* ilmenite sodium metaniobate, +2% biaxial strain in the (0001) plane, other dimensions held: r2SCAN calculated minimum direct energy gap 4.449 eV [experiment: unstrained NaNbO3 (Pbcm): smallest direct gap = 4.45 eV (295 K, spectroscopic ellipsometry)]
* Cd4 O3 Se1 [P-43m]: vdW-DF-cx Voigt–Reuss–Hill shear modulus 9.89 GPa, isotropic Young's modulus in the Voigt–Reuss–Hill (VRH) scheme 28.71 GPa, highest Γ-point phonon frequency of the simulation cell 429.7 cm⁻¹, mixing energy relative to CdSe and CdO in the F-43m structure 62.26 meV per atom, Hill-averaged Poisson ratio 0.451, polycrystalline longitudinal sound velocity 4.156 km/s
* rutile tin(IV) oxide [P42/mnm], +3.6% shear strain between [001] and [110]: PET-MAD-S 1.6+D3(BJ) (machine-learned potential) wavenumber of the lowest-lying optical phonon at the Brillouin zone centre (negative if imaginary) 105.0 cm⁻¹
* CdSc2ZrO [P4/mmm], on the lattice of MgSc2ZrO: MS2 N(E) within ~0.2 eV of E_F 0.576 states/eV per atom
* Ca2 S1 Se4 Zn3 [R3m]: r2SCAN reciprocal of the direction-averaged inverse hole effective mass 0.510 m_e
* AgHSe [Aem2], +1% biaxial strain in the (100) plane: HSE06+D3(BJ) (remark: doubtful: it relaxed to a cell whose proportions differ from the given one's by over 8%) average volume per atom 20 A^3/atom
* Ca1 Cd1 Cl2 H2 O2 [P3m1]: HSE06 calculated band gap 4.8 eV
* PtZnC4N4 [P42/mcm]: HISS calculated minimum direct energy gap 6.244 eV
* Hf4GaPC2 [P-6m2]: r2SCAN (remark: without LO-TO splitting) top zone-centre optical mode 548 cm⁻¹
* D022 tantalum trialuminide: MACE-MPA-0 (machine-learned potential) wavenumber of the lowest-lying optical phonon at the Brillouin zone centre (negative if imaginary) 176.0 cm⁻¹
* Cu1 Hf1 Sc2 [P4/mmm]: HSE12s+SOC elastic stiffness constant C13 57.29 GPa, elastic stiffness constant C33 130.4 GPa, elastic stiffness constant C44 56.03 GPa, Hill-averaged Poisson ratio 0.267, polycrystalline longitudinal sound velocity 4.590 km/s, transverse wave speed c_T in a polycrystalline solid 2.586 km/s
* HfVSi2C4 [P3m1]: LDA (remark: doubtful: it includes the strain energy of another functional's geometry) formation energy per atom 0.0 eV per atom
* Hg2 Li2 P1 Sb1 [R3m], -1.5% uniaxial strain along [1-100]: OFR2 N(E) within ~0.2 eV of E_F 0.082 states/eV per atom
* Ti2ZnSb3 [P-4m2]: r2SCAN bulk resistivity at room temperature 50 μΩ-cm
* Mg1 Se4 Tl2 [R-3m]: r2SCAN+D3(BJ) wavenumber of the lowest-lying optical phonon at the Brillouin zone centre (negative if imaginary) 20.26 cm⁻¹
* Bi2 O1 S2 [P4/nmm], +2.25% shear strain between [001] and [100]: r2SCAN+D3(BJ) (remark: without LO-TO splitting) top zone-centre optical mode 484 cm⁻¹
* Li3 Sb1 Se4 [I-42m]: PET-OMat-S+D3(BJ) (machine-learned potential) highest Γ-point phonon frequency of the simulation cell 385.3 cm⁻¹
* Bi2 Cd1 Se2 Te2 [C2]: HSE06 (remark: without LO-TO splitting) top zone-centre optical mode 167 cm⁻¹
* L10 NiPd [P4/mmm]: HSE06 N(E) within ~0.2 eV of E_F 0.375 states/eV per atom, spin polarization near the Fermi level -51.60 %, elastic stiffness constant C11 252.0 GPa, elastic stiffness constant C12 61.39 GPa, elastic stiffness constant C13 139.4 GPa, elastic stiffness constant C33 210.5 GPa
* Ca1 Ge1 O8 Si1 Sr3 [C2]: PBEsol (remark: doubtful) reciprocal of the direction-averaged inverse hole effective mass 2.121 m_e
* InAl3N2As2 [Cm]: MACE-MPA-0 (machine-learned potential) (remark: doubtful: it relaxed to a cell whose proportions differ from the given one's by over 8%) Voigt–Reuss–Hill shear modulus 20.47 GPa, isotropic Young's modulus in the Voigt–Reuss–Hill (VRH) scheme 57.53 GPa, Hill-averaged Poisson ratio 0.405, calculated Vickers hardness (empirical relation) 3.091 GPa, polycrystalline longitudinal sound velocity 5.280 km/s, transverse wave speed c_T in a polycrystalline solid 2.107 km/s
* Al1 Ga1 In1 P3 [Cm]: GFN1-xTB (tight binding) B_0 72 GPa
* magnesium carbodiimide [R-3m], at 12 GPa: r2SCAN calculated minimum direct energy gap 5.295 eV
* Br1 H2 I3 Tl2 [Fmm2], +0.5% biaxial strain in the (001) plane: PET-MAD-S 1.6 (machine-learned potential) (remark: without LO-TO splitting) top zone-centre optical mode 1302 cm⁻¹